Benchmark for cubic Laves phase YbAl2

Lattice constant a
- calculated, r2SCAN-L: 7.792 Å
- calculated, rVV10: 7.845 Å
- calculated, r2SCAN: 7.825 Å
- calculated, HSE06: 7.974 Å
- calculated, PBE: 7.869 Å
- calculated, AM05: 7.78 Å
- calculated, revPBE+D3: 7.725 Å
- calculated, PBEsol: 7.787 Å
- calculated, r2SCAN+D3: 7.775 Å
- calculated, HSEsol: 7.901 Å
- calculated, PBE0: 7.964 Å
- calculated, OFR2: 7.772 Å
- calculated, LDA: 7.696 Å
- calculated, rev-vdW-DF2: 7.83 Å
- measured: 7.877 Å (Cu2Mg type)
- measured: 7.884 Å (powder XRD)
- measured: 7.88 Å (MgCu2 type (C15))

Bulk modulus
- calculated, r2SCAN: 71 GPa
- measured: 47.5 GPa (approximate, from reported compressibility)
- measured: 46.7 GPa (290 K)

Band gap
- calculated, r2SCAN: 0.00 eV
- measured: 0 eV (a metal, no gap)

Density
- calculated, r2SCAN: 6.29 g/cm³
- measured: 6.168 g/cm³ (X-ray density)

Poisson's ratio
- calculated, r2SCAN: 0.19
- measured: 0.102